Computed values

HSE06 gives AgLaBaS3 (space group Cmcm, No. 63) a theoretical band gap of 2.69 eV. HSEsol predicts that BiAgSCl2 (space group Cmcm, No. 63) has a theoretical band gap of 1.99 eV. HSE06 gives YCs3Sb2 (space group Ibam, No. 72) a theoretical band gap of 1.31 eV. HSE06 predicts that Li2GeBr4 (space group P4/mmm, No. 123) has a theoretical band gap of 0.55 eV. r2SCAN+rVV10 gives CaNaP (space group Pnma, No. 62) a theoretical band gap of 1.98 eV. HSEsol gives rubidium tetraiodozincate (Rb2ZnI4) (space group P21/m, No. 11) a theoretical band gap of 4.17 eV. PBE gives ZrSrN2 (space group P4/nmm, No. 129) a theoretical band gap of 1.29 eV. r2SCAN predicts that MgGa2 (space group P6/mmm) has a theoretical band gap of 0.00 eV. PBE predicts that La3IO8 (space group R-3m) has a theoretical band gap of 1.70 eV. PBE predicts that GaRbH2 (space group Pnma, No. 62) has a theoretical band gap of 1.31 eV. DD-r2SCANH with spin-orbit coupling predicts that SrNb2O6 (space group P63/mcm) has a theoretical band gap of 6.25 eV. Experimentally, SrNb2O6 (P21/c) has a band gap of 4.18 eV (powder, UV-vis diffuse reflectance absorption edge). r2SCAN predicts that SnNi6Pa8 (space group R-3, No. 148) has a theoretical band gap of 0.00 eV. r2SCAN gives Sn2AgP2 (space group R-3m, No. 166) a theoretical band gap of 0.00 eV. HSE06 predicts that GaTlCs2F6 (space group P-3m1, No. 164) has a theoretical band gap of 5.61 eV. r2SCAN predicts that TaBaPN4 (space group I-4, No. 82) has a theoretical band gap of 3.17 eV. r2SCAN+rVV10 gives PbFCl-type calcium hydride bromide a theoretical band gap of 4.45 eV.